DFT results

compound	symmetry	case	method	remark	result	observed
Y$_2$Sc$_3$InN$_6$ (yttrium scandium indium nitride)	No. 6	neutral point defect Vac$_{Y}$ (site 1 of 2), 24-atom cell	DFT-LDA	doubtful: the moment doesn't fit the electron count, so bands are partly filled on this k-mesh	calculated widest gap in the density of states around E$_F$ 0.794 eV; calculated E$_{LUMO}$ − E$_{HOMO}$ 0.000 eV	-
tetradymite-type Bi2Te2Se	R-3m	-	r2SCAN+D3(BJ)	-	calculated widest gap in the density of states around E$_F$ 0.576 eV; calculated E$_{LUMO}$ − E$_{HOMO}$ 0.576 eV	band gap 0.28 eV (kawazulite, rhombohedral tetradymite-type, 295 K, infrared transmission)
Sc$_2$InAlN$_4$ (scandium indium aluminum nitride)	No. 123	-	DFT (PBEsol)	-	calculated widest gap in the density of states around E$_F$ 0.783 eV; calculated E$_{LUMO}$ − E$_{HOMO}$ 0.783 eV	-
NiCs$_2$P$_2$S$_6$	No. 14	-	HSE06 hybrid DFT	-	calculated widest gap in the density of states around E$_F$ 2.992 eV; calculated E$_{LUMO}$ − E$_{HOMO}$ 2.992 eV; largest local magnetic moment (spin contribution) 1.585 μ_B	-
Pb$_4$MgS$_4$Se	No. 8	point defect Te$_{S}$ (site 4 of 4), 1 in 12	SG4	-	calculated widest gap in the density of states around E$_F$ 0.222 eV; calculated E$_{LUMO}$ − E$_{HOMO}$ 0.222 eV	-
Ga2TeSe	-	neutral Ga-on-Te antisite in a sheet, 32-atom cell	DFT (PBEsol)	-	calculated widest gap in the density of states around E$_F$ 0.635 eV; calculated E$_{LUMO}$ − E$_{HOMO}$ 0.000 eV	-
In$_4$S$_2$Se$_3$Te	-	neutral point defect Te$_{S}$ (site 1 of 2) in a sheet, 20-atom cell	PBEsol+D3(BJ)	-	calculated widest gap in the density of states around E$_F$ 0.358 eV; calculated E$_{LUMO}$ − E$_{HOMO}$ 0.358 eV	-
chalcopyrite-type FeAgS$_2$	-	point defect Cu$_{Ag}$, 1 in 16	HSE06 hybrid DFT	-	calculated widest gap in the density of states around E$_F$ 1.788 eV; calculated E$_{LUMO}$ − E$_{HOMO}$ 1.788 eV; net spin magnetization integrated over the cell 0.000 μ_B; largest local magnetic moment (spin contribution) 3.769 μ_B	FeAgS2 (I-42d): band gap 0.88 eV (nanostructure, optical measurements on nanowire ensembles)
Y$_3$In$_3$TiS$_8$ (yttrium indium titanium sulfide)	No. 166	-	HSEsol	-	calculated widest gap in the density of states around E$_F$ 0.416 eV; calculated E$_{LUMO}$ − E$_{HOMO}$ 0.416 eV	-
Mo$_2$Se$_3$Te	No. 187	-	DFT-LDA	-	calculated widest gap in the density of states around E$_F$ 0.563 eV; calculated E$_{LUMO}$ − E$_{HOMO}$ 0.563 eV	Mo2Se3Te (alloy, P63/mmc): optical gap 1.42 eV (1 layer, photoluminescence peak)
GeAs$_2$Te$_4$	No. 166	point defect Cl$_{As}$, 1 in 8	HSE06 hybrid DFT	-	calculated widest gap in the density of states around E$_F$ 0.241 eV; calculated E$_{LUMO}$ − E$_{HOMO}$ 0.000 eV	-
2H-SiC	No. 186	point defect Au$_{Si}$, 1 in 36	HSE06 hybrid DFT	doubtful: the moment doesn't fit the electron count, so bands are partly filled on this k-mesh	calculated widest gap in the density of states around E$_F$ 1.637 eV; calculated E$_{LUMO}$ − E$_{HOMO}$ 0.000 eV; net spin magnetization integrated over the cell 1.5 μ_B; largest local magnetic moment (spin contribution) 0.314 μ_B	undoped SiC (2H, P63mc): band gap 3.33 eV
Ba$_2$LaTaO$_6$ (barium lanthanum tantalum oxide)	No. 148	point defect Cs$_{Ba}$, 25% Cs	DFT (PBEsol)	-	calculated widest gap in the density of states around E$_F$ 3.728 eV; calculated E$_{LUMO}$ − E$_{HOMO}$ 0.000 eV	-
CsRbAuP (cesium rubidium gold phosphide)	No. 40	-	PBEsol+D3(BJ)	-	calculated widest gap in the density of states around E$_F$ 0.934 eV; calculated E$_{LUMO}$ − E$_{HOMO}$ 0.934 eV	-
Cu2ZnSnS4	I-42m	-	HSE06 hybrid DFT	-	calculated widest gap in the density of states around E$_F$ 1.186 eV; calculated E$_{LUMO}$ − E$_{HOMO}$ 1.186 eV	-
CuCdAlTe3	Cm	-	DD-RSH-CAM	-	calculated widest gap in the density of states around E$_F$ 1.776 eV; calculated E$_{LUMO}$ − E$_{HOMO}$ 1.776 eV	-
ZrSiC2	P3m1	neutral Si vacancy, 36-atom cell	DD-r2SCANH	-	calculated widest gap in the density of states around E$_F$ 1.008 eV; calculated E$_{LUMO}$ − E$_{HOMO}$ 0.218 eV	-
gahnite (Al<sub>2</sub>O<sub>4</sub>Zn)	-	substitutional Bi on the Al site, 1 out of 8	HSE06 hybrid DFT	-	calculated widest gap in the density of states around E$_F$ 3.353 eV; calculated E$_{LUMO}$ − E$_{HOMO}$ 3.353 eV	-
chalcopyrite AlAgSe$_2$	-	point defect Pd$_{Ag}$, 1 in 10	r2SCAN0	-	calculated widest gap in the density of states around E$_F$ 2.892 eV; calculated E$_{LUMO}$ − E$_{HOMO}$ 2.892 eV; net spin magnetization integrated over the cell 1 μ_B; largest local magnetic moment (spin contribution) 0.717 μ_B	undoped AlAgSe2 (I-42d): band gap 2.55 eV
SrBeF$_4$ (strontium beryllium fluoride)	No. 14	point defect Cu$_{Be}$, 1 in 8	DFT (PBEsol)	doubtful	calculated widest gap in the density of states around E$_F$ 4.245 eV	-
Cs$_3$RbBr$_4$ (cesium rubidium bromide)	No. 139	neutral point defect Br$_{i}$, 32-atom cell	HSE06+SOC	-	calculated widest gap in the density of states around E$_F$ 2.769 eV; calculated E$_{LUMO}$ − E$_{HOMO}$ 1.508 eV; net spin magnetization integrated over the cell 0.992 μ_B; largest local magnetic moment (spin contribution) 0.399 μ_B; maximum on-site orbital magnetic moment (absolute value) 0.036 μ_B	-
Ga2AlSb3	P31m	Pb substituting for Al, 1 in 6	HSE06 hybrid DFT	-	calculated widest gap in the density of states around E$_F$ 0.407 eV; calculated E$_{LUMO}$ − E$_{HOMO}$ 0.000 eV	-
Y$_3$BiO$_6$ (yttrium bismuth oxide)	No. 148	point defect Ge$_{Bi}$ (site 2 of 2), 1 in 4	PBE0-1/3	doubtful	calculated widest gap in the density of states around E$_F$ 2.509 eV	-
Ba$_2$SrO$_3$ (barium strontium oxide)	No. 70	point defect N$_{O}$ (site 1 of 2), 1 in 12	vdW-DF-cx	doubtful	calculated widest gap in the density of states around E$_F$ 1.034 eV	-